Computed values

La2Pd2ZnSn intermetallic (Pc, #7), biaxially strained by -1.2% in the (100) plane | PET-OMAD-S (machine-learned potential) | ΔE vs. the undeformed cell: 1.708 meV/atom | ⟨σ∥⟩ (tension positive): -1.033 GPa
HfWSi4 (F222) | DFT-r2SCAN | DOS(EF): 0.192 states/eV per atom
potassium sodium aluminum arsenide (K2NaAlAs2) (Ibam, #72) | PBE+D3 | formation energy per atom: -0.63 eV atom⁻¹
lithium tantalum niobium oxide (Li2TaNbO6) (R3, #146), biaxially strained by +1% in the (0001) plane | DFT-PBE | atomic volume: 11.0 Å3/atom
LaY intermetallic (R3m, #160), biaxially strained by -0.5% in the (0001) plane | DFT-r2SCAN | density of states N(E) averaged over approximately EF ± 0.2 eV: 1.434 states/eV per atom | ΔE vs. the undeformed cell: 0.458 meV/atom | ⟨σ∥⟩ (tension positive): -0.391 GPa
Zn2SSe (P3m1), -1.6% biaxial strain in the (0001) plane | DFT-HSE06 | calculated VBM–CBM gap: 2.62 eV
sodium titanium chromium oxide (Na4TiCrO6) (C2/c, #15) | DFT-r2SCAN | net magnetic moment μ: 0.17 μ_B/atom
epsilon-iron monosilicide, biaxially strained by +0.5% in the (111) plane | LAK (remark: doubtful: the k-points may have missed a band edge, or a crossing of bands) | calculated smallest valence-to-conduction band gap at the same k-point: 0.598 eV [experimental value: unstrained FeSi (cubic FeSi (B20), P213): smallest direct gap = 0.07 eV (single crystal, 7 K, spectroscopic ellipsometry)]
Sn3Ge2SiN8 (Pm, #6), uniaxially strained by +0.75% along [100] | DFT-PBE | electron effective mass: 0.19 m0
GaSc5N6 (P-6m2), +3% uniaxial strain along [0001] | DFT-r2SCAN | calculated VBM–CBM gap: 1.41 eV
willemite-II trisilicon tetranitride, [001], [110] shear strain component = +1.12% | GFN1-xTB (tight binding) (remark: doubtful) | hole effective mass mh* harmonically averaged over directions: 2.342 m0
indium gallium aluminum oxide (In2GaAlO6) (Cm, #8), biaxially strained by -3.6% in the (100) plane | SevenNet-l3i5 (machine-learned potential) | atomic volume: 11.9 Å3/atom
TlCsHBr (P4mm, #99) | DFT (LDA) (remark: doubtful) | hole effective mass mh* harmonically averaged over directions: 0.816 m0
GeSi2N4 (P2_1/m, #11), +1.6% uniaxial deformation along [010], cell otherwise fixed | HSE06@PBE | calculated smallest valence-to-conduction band gap at the same k-point: 5.238 eV
TiCrCN (Cm, #8), biaxially strained by -0.75% in the (001) plane | DFT-PBEsol | longest N–neighbour distance in the first coordination sphere: 2.095 Å | out-of-plane strain normal to (001): 0.439 %
CuSn4 intermetallic (Ccce, #68), biaxially strained by +2% in the (001) plane | RPBE (remark: doubtful) | density of states N(E) averaged over approximately EF ± 0.2 eV: 0.451 states/eV per atom
Pb3Ge5 (Pm) | PET-OMAD-S (machine-learned potential) | atomic volume: 28.2 Å3/atom
cristobalite-like boron orthophosphate | DFT-PBEsol (remark: without LO-TO splitting) | highest Γ-point phonon frequency: 1098 cm⁻¹
tungsten molybdenum chromium nitride (WMo2CrN4) (P3m1, #156), -4.5% uniaxial deformation along [0001], cell otherwise fixed | PET-OMat-S (machine-learned potential) | ΔE vs. the undeformed cell: 47.55 meV/atom | applied uniaxial stress (σ > 0 for tension): -37.67 GPa
ZrOTe (F-43m, #216) | MACE-MPA-0 (machine-learned potential) | atomic volume: 22.5 Å3/atom
VReAsP (P3m1, #156), 1.5 GPa | PET-OMat-S (machine-learned potential) | atomic volume: 14.5 Å3/atom
indium gallium scandium nitride (In2Ga3Sc3N8) (Pm, #6) | PET-OMAD-S (machine-learned potential) | atomic volume: 13.4 Å3/atom
CaFCl (P4/nmm, #129), biaxially strained by -1.5% in the (001) plane | DFT (LDA) | unit-cell parameter a: 3.723 Å | unit cell dimension c: 6.765 Å | mass density: 3.348 g cm⁻³ | mean nearest-neighbour distance: 2.473 Å | shortest F nearest-neighbour distance: 2.285 Å | longest F–neighbour distance in the first coordination sphere: 2.285 Å [experimental value: unstrained CaFCl (rorisite, P4/nmm): a = 3.89, c = 6.81 Å]
ideal β-cristobalite germanium(IV) oxide (Fd-3m, #227) | DFT-PBE | mass density: 2.719 g cm⁻³ | mean nearest-neighbour distance: 1.731 Å | unit-cell parameter a: 7.996 Å | Ge-site bond length averaged over the 4 nearest neighbours: 1.731 Å [experimental value: GeO2 (amorphous): density = 3.63 g/cm³ (290 K)]
Al3P2As (Imm2, #44) | DFT-PBEsol | mass density: 2.837 g cm⁻³ | mean nearest-neighbour distance: 2.382 Å | unit-cell parameter a: 3.920 Å | lattice parameter b: 11.75 Å | unit cell dimension c: 5.536 Å | Al-site bond length averaged over the 4 nearest neighbours: 2.399 Å
hexagonal yttrium sesquioxide (P-3m1, #164) | CHGNet 0.3.0 (machine-learned potential) (remark: without LO-TO splitting) | highest Γ-point phonon frequency: 482 cm⁻¹ [experimental value: Y2O3 (Ia-3): highest zone-centre phonon = 592 cm⁻¹ (powder, Raman)]
sodium metaantimonate (P4/mbm, #127) | DFT-r2SCAN | atomic volume: 11.5 Å3/atom [experimental value: NaSbO3 (R-3): volume = 12.92 Å³/atom (diffraction)]
CsSnI2Br (P4/mmm) | revPBE | softest optical mode frequency at q = 0 (negative if unstable): -59.13 cm⁻¹
GeSiO4 (P21), at 12 GPa | DFT-PBEsol | longest Si–neighbour distance in the first coordination sphere: 1.632 Å | volumetric change: -27.55 %
Ti2TaNbO8 (C2/m) | MS2 | density of states N(E) averaged over approximately EF ± 0.4 eV: 0.381 states/eV per atom | spin polarization P close to the Fermi level: 58.88 % | largest local spin magnetic moment μ_spin: 0.592 μ_B
B3V3N8 (P-6, #174), uniaxially strained by -3% along [1-100] | DFT-r2SCAN | unit cell dimension c: 2.877 Å | mass density: 3.676 g cm⁻³ | mean nearest-neighbour distance: 1.624 Å | shortest V nearest-neighbour distance: 1.742 Å | longest V–neighbour distance in the first coordination sphere: 1.848 Å | mean ε_trans: 1.055 %
indium manganese tin telluride (In2MnSnTe4) (I-42m, #121) | DFT (LDA) | net magnetic moment μ: 0.00 μ_B/atom